Task: estimate the the Bethe-Salpeter equation for an X-ray absorption spectrum (on r2SCAN's bands) result for AgPtPS2 in Cmc21 (remark: at one of S's 2 sites).
Answer: cross-section at the first peak of the S K edge by the Bethe-Salpeter equation 0.23 Mb

Q: What does HSE06 hybrid DFT give for lithium cobalt niobium oxide (Li2Co3NbO8) in P63mc, #186?
A: The highest vibration at Γ, without the longitudinal shift, in HSE06 is 867 cm⁻¹, the strength of the strongest infrared line in HSE06 is 2580 km/mol per formula unit, the strength per volume of all the infrared lines in HSE06 is 87.58 km/mol per Å³, the share of the strongest infrared line in the strength of all, in HSE06 is 23 % and the frequency of the strongest infrared line in HSE06 is 588 cm⁻¹.

Task: estimate the r2SCAN meta-GGA result for lithium molybdenum oxide (Li5MoO5) in C2/m, #12.
Answer: formation energy -2.17 eV/atom

Task: estimate the r2SCANh result for radium molybdenum oxide (RaMo3O10) in P21/c, #14.
Answer: electronic permittivity 4.07

Q: What does r2SCAN with the gap of HSE06, with independent particles give for Ga3N3OZn in P1, #1?
A: The film's extinction coefficient k at 365 nm is 0.21 and the film's refractive index n at 365 nm is 2.36.

Task: estimate the HSE06 hybrid DFT result for lithium trisilicate (Li2Si3O7) in Pbcm, #57.
Answer: calculated band gap 7.19 eV

Task: estimate the r2SCAN meta-GGA result for 1T-silicon ditelluride in P-3m1, #164.
Answer: root-mean-square Fermi velocity 5.15 10⁵ m/s, plasma frequency along a 4.12 eV, plasma frequency along b 4.12 eV and plasma frequency along c 2.23 eV

Q: What does r2SCAN meta-GGA give for Ga4HgSb4Te in R3m, #160?
A: The lattice thermal conductivity in its best direction at 300 K by the Boltzmann equation in r2SCAN is 4.79 W/(m K).

Task: estimate the r2SCAN meta-GGA result for the (112) surface plane of ScHfRh2 intermetallic in I4/mmm, #139.
Answer: surface energy 1.54 J/m2

Q: What does r2SCAN meta-GGA give for zirconium aluminum nitride (Zr3AlN) in Cmcm, #63?
A: The resistivity at 300 K of a square wire 8 nm wide in r2SCAN is 21.6 μΩ cm.

Task: estimate the r2SCAN meta-GGA result for an Al2As2O7Sr(11-20) slab in R-3c, #167.
Answer: surface energy 0.95 J/m2

Task: estimate the r2SCAN meta-GGA result for yttrium magnesium nitride (Y3MgN) in Pm-3m, #221.
Answer: product of λ and the phonons' mean square energy in r2SCAN, with any correction for spin-orbit coupling 89 meV² and logarithmic mean energy of the phonons that couple in r2SCAN, with any correction for spin-orbit coupling 10.1 meV

Q: What does r2SCAN meta-GGA give for C2Cl10Sc7 in C2/m, #12?
A: The shear modulus is 25 GPa and the Young's modulus is 62 GPa.

Q: What does r2SCAN meta-GGA give for hafnium tantalum carbide (HfTaC2) in R-3m, #166?
A: The net magnetic moment is 0.00 μB/atom.

Task: estimate the r2SCAN meta-GGA result for manganese cobalt silicide (Mn3Co4Si) in I4/mmm, #139.
Answer: formation energy -0.30 eV/atom

Task: estimate the r2SCAN+U result for the (1-10) surface plane of copper vanadium oxide (Cu11V6O26) in P-1, #2.
Answer: surface energy 0.55 J/m2

Task: estimate the PBEsol, for the best-conducting or the mean polarisation result for SrZr4Te8 in C2/m (wavelength: 555, thickness: 200) (remark: above a zero of ε1 at 1.79 eV that is too damped to count).
Answer: energy of the lowest plasmon for the best-conducting or the mean polarisation 15.38 eV

Q: What does r2SCAN, from the optical spectrum give for praseodymium neodymium antimonide (PrNdSb4) in C2/m, #12 (wavelength: 633, thickness: 10)?
A: The plasma energy of the free electrons is 3.93 eV.

Task: estimate the r2SCAN+U+rVV10 result for AsCuO4Pb in P2/c, #13 (temperature: 300).
Answer: lattice thermal conductivity in its best direction at 300 K by the Boltzmann equation in r2SCAN+U 2.36 W/(m K), mean lattice thermal conductivity with one isotope of each element at 300 K by the Boltzmann equation in r2SCAN+U 1.87 W/(m K), share of the heat-carrying phonons' scattering that is by four-phonon collisions at 300 K by the Boltzmann equation in r2SCAN+U 26.3 %, free path beyond which half of the heat is carried at 300 K by the Boltzmann equation in r2SCAN+U 17.9 nm, lattice thermal conductivity along a at 300 K by the Boltzmann equation in r2SCAN+U 1.71 W/(m K) and lattice thermal conductivity along b at 300 K by the Boltzmann equation in r2SCAN+U 1.54 W/(m K)

Q: What does DD-r2SCANH give for LiCl in P63mc?
A: The calculated band gap is 9.59 eV.
Experimentally, LiCl (Fm-3m) has an optical gap of 8.6 eV (lowest absorption peak).

Q: What does Boltzmann equation in PET-OMat, on a structure that the potential relaxed and DFT didn't give for BaNi2F6 in P-31m (temperature: 300, grain: 50)?
A: The mean width of the phonons, as a share of their frequency, at 300 K by the Boltzmann equation in a learned potential is 3.39 %, the share of the lattice thermal conductivity that is tunnelling between modes at 300 K by the Boltzmann equation in a learned potential is 9.90 %, the share of the heat-carrying phonons' scattering that is by four-phonon collisions at 300 K by the Boltzmann equation in a learned potential is 11.4 % and the free path beyond which half of the heat is carried at 300 K by the Boltzmann equation in a learned potential is 14.8 nm.

Task: estimate the linear response in r2SCAN result for La2Al2Ge3 in R-3m (spin-orbit: if heavy).
Answer: electron-phonon coupling λ 0.20

Q: What does r2SCAN meta-GGA give for BrN3Pr4 in P63/mmc, #194?
A: The phonon-limited resistivity at 300 K along the best direction in r2SCAN is 280.29 μΩ cm.

Q: What does r2SCAN meta-GGA give for MnO4Sb2 in P42/mbc, #135?
A: The formation energy is -1.58 eV/atom.

Task: estimate the r2SCANh result for InAl2As3 in P3m1.
Answer: static dielectric constant 11.0

Q: What does r2SCAN+rVV10 give for In7AlP8 in F-43m?
A: The lattice thermal conductivity along a at 300 K by the Boltzmann equation in r2SCAN is 35.34 W/(m K), the lattice thermal conductivity along b at 300 K by the Boltzmann equation in r2SCAN is 35.34 W/(m K), the lattice thermal conductivity along c at 300 K by the Boltzmann equation in r2SCAN is 35.34 W/(m K), the free path beyond which half of the heat is carried at 300 K by the Boltzmann equation in r2SCAN is 469.5 nm, the mean lattice thermal conductivity with one isotope of each element at 300 K by the Boltzmann equation in r2SCAN is 35.55 W/(m K) and the share of the heat-carrying phonons' scattering that is by four-phonon collisions at 300 K by the Boltzmann equation in r2SCAN is 19.2 %.

Task: estimate the r2SCAN meta-GGA result for WAl intermetallic in Pm-3m, #221.
Answer: volume 15.1 Å³/atom

Q: What does r2SCAN meta-GGA give for cobalt aluminum silicide (CoAl6Si2) in P-62m, #189?
A: The density is 3.38 g/cm³, the energy above competing phases is 73 meV/atom, the cohesive energy is 4.06 eV/atom and the states at Fermi level is 0.18 per eV per atom.

Q: What does r2SCAN meta-GGA give for the (110) surface plane of Pd7Au intermetallic in Fm-3m, #225?
A: The work function is 4.88 eV.

Task: estimate the r2SCAN, with independent particles result for chromium aluminum boride (Cr2AlB2) in Cmmm, #65.
Answer: film's extinction coefficient k at 193 nm 2.09 and film's refractive index n at 193 nm 2.33

Task: estimate the r2SCAN, with independent particles result for Co24Pt5 intermetallic in I-43m, #217.
Answer: film's extinction coefficient k at 193 nm 1.64 and film's refractive index n at 193 nm 1.15

Q: What does r2SCAN+rVV10 give for sodium tin sulfide (Na2SnS2) in Pbcn, #60?
A: The bulk modulus is 26 GPa.